DFT (LDA) run on tetragonal CuNiO₂ [I4₁22, no. 98] finished: computed energy band gap = 0.00 eV; vs measured: CuNiO2 (phase not stated): band gap = 2.4 eV (sol-gel film, grain size 115 nm)
DFT (PBEsol) run on La₃Bi₂Se, film, in (10-10) orientation,, thickness ≈ 12 Å, indices referred to the ordered cell, Sb substituted for the outermost Bi finished: computed energy band gap = 0.00 eV
DFT (LDA) run on orthorhombic V₂WFe₄Ga [Pmmm, no. 47] finished: computed energy band gap = 0.00 eV
hybrid DFT (HSE06) run on monoclinic Ge₄C [C2/m, no. 12], (110) surface plane, 3.6-Å-thick slab (remark: doubtful) finished: computed energy band gap = 0.32 eV
vdW-DF3-opt1 run on InGeI3 [Cmcm], (110) surface, 8.3 Å film finished: computed energy band gap = 1.97 eV
B1WC run on Sc5CuSe2S6 [R3m] finished: computed energy band gap = 2.09 eV
HSEsol run on Y₂RhGa₃, film, in (10-10) orientation,, thickness ≈ 14 Å, indices referred to the ordered cell, Al substituted for the outermost Ga finished: computed energy band gap = 0.00 eV
hybrid DFT (HSE06) run on tetragonal Hf₂VC₃ [I4/mmm, no. 139], (110) surface plane, 6.7-Å-thick slab finished: computed energy band gap = 0.00 eV
hybrid DFT (HSE06) run on rhombohedral La₂NiTiO₆ [R-3, no. 148], (11-20) surface plane, 11.1-Å-thick slab (remark: not the ground state) finished: computed energy band gap = 3.98 eV
optPBE-vdW run on ScTiCo2 [Fm-3m], (110) surface, 6.4 Å film finished: computed energy band gap = 0.00 eV
HLE17 run on monoclinic Tl₂SnF₂Br₄ [C2/m, no. 12] finished: computed energy band gap = 2.45 eV
DFT (LDA) run on orthorhombic Ti₂NbSn [Cmcm, no. 63], (001) surface plane, 9.4-Å-thick slab finished: computed energy band gap = 0.00 eV
hybrid DFT (HSE06) run on rhombohedral ordered MgS₀.₅Te₀.₅ [R3m, no. 160], (11-20) surface plane, 12.8-Å-thick slab finished: computed energy band gap = 2.99 eV
DFT (PBEsol) run on tetragonal ZrPd₂Cu [I4/mmm, no. 139] finished: computed energy band gap = 0.00 eV
rMS-RPBEl run on AgCdGaTe3 [Cm], (010) surface, 8.9 Å film finished: computed energy band gap = 1.47 eV
PBEsol+D3(BJ) run on monoclinic Ag₄Au₄Ga₂Sb [C2/m, no. 12] finished: computed energy band gap = 0.00 eV
PBEsol+DMFT run on rhombohedral SrNbO₃ [R-3c, no. 167] finished: computed energy band gap = 0.00 eV
hybrid DFT (HSE06) run on trigonal Mo₂C [P-31m, no. 162] finished: computed energy band gap = 0.00 eV; vs measured: Mo2C (phase not stated): band gap = 0 eV (a metal, no gap)
hybrid DFT (HSE06) run on hexagonal Pb₆Se₅S [P-62m, no. 189] finished: computed energy band gap = 0.20 eV
r2SCAN+D3(BJ)-ATM run on monoclinic ZrO2 [P21/c], (110) surface, 7.3 Å film finished: computed energy band gap = 4.29 eV; vs measured: bulk ZrO2 (P21/c): band gap = 5.5 eV
MS-B86bl run on tetragonal Al₂TeSe₄ [I4/m, no. 87] finished: computed energy band gap = 1.79 eV
hybrid DFT (HSE06) run on orthorhombic FrLi₂As [Pmmn, no. 59] finished: computed energy band gap = 0.94 eV
hybrid DFT (HSE06) run on tetragonal ordered Cd₀.₈Hg₀.₂Te [I-4m2, no. 119], (100) surface plane, 6.9-Å-thick slab finished: computed energy band gap = 1.95 eV; vs measured: bulk Cd0.8Hg0.2Te (alloy, F-43m): band gap = 1.05 eV (300 K, optical transmission)
vdW-DF-cx run on tetragonal ordered Cd₀.₇₅Zn₀.₂₅Te [I-42m, no. 121] finished: computed energy band gap = 0.79 eV
hybrid DFT (HSE06) run on monoclinic ZrF₄ [P2₁/c, no. 14], (001) surface plane, 3.8-Å-thick slab finished: computed energy band gap = 7.09 eV
HSE12s run on Y₃Ag₈, film, in (001) orientation,, t_film ≈ 11 Å, surface ∥ parent {210}_cubic, outermost Ag → Li finished: computed energy band gap = 0.00 eV
hybrid DFT (HSE06) run on tetragonal Y₂AuAg₃ [P4mm, no. 99], (110) surface plane, 7.8-Å-thick slab finished: computed energy band gap = 0.00 eV
r2SCAN+rVV10 run on orthorhombic ZnTiO₃ [Cmc2₁, no. 36], (110) surface plane, 11.8-Å-thick slab finished: computed energy band gap = 3.03 eV; vs measured: bulk ZnTiO3 (R-3): band gap = 3.06 eV
hybrid DFT (HSE06) run on tetragonal SnZn₂Sb₂ [I4cm, no. 108] finished: computed energy band gap = 0.00 eV
WC run on cubic RuZn₆ [Fm-3m, no. 225] finished: computed energy band gap = 0.00 eV
PBE0 run on Cu4HfZrSe6 [Pm] finished: computed energy band gap = 1.78 eV
hybrid DFT (HSE06) run on tetragonal Ag₈Ge [I4/mmm, no. 139] finished: computed energy band gap = 0.00 eV